DFT results

Compound & Symmetry & Theory & Remark & Volume [Å3/atom] & experiment \\
\hline
TeSe & P212121 & DFT-PBEsol & doubtful: this method may have relaxed the cell to another structure than the given one & 28 & - \\
Ti2ZrNi4Si4 (titanium zirconium nickel silicide) & Immm & DFT-r2SCAN & - & 13 & - \\
intermetallic V5Au & P2/m & PET-OMAD-S (machine-learned potential) & - & 14 & - \\
zircon-type ScVO4 & I41/amd & DFT-PBEsol & - & 12 & volume = 11.72 Å³/atom (diffraction) \\
CdZn3S3Te & Imm2 & DFT-r2SCAN & - & 23 & - \\
Li2Hf3ZrN6 & Cm & DFT-PBEsol & doubtful: it relaxed to a cell whose proportions differ from the given one's by over 8% & 11 & - \\
MgCuInTe3 (magnesium copper indium telluride) & Cm & DFT-PBEsol & - & 31 & - \\
intermetallic Mg8ScPt6 & R-3 & DFT-PBEsol & - & 18 & - \\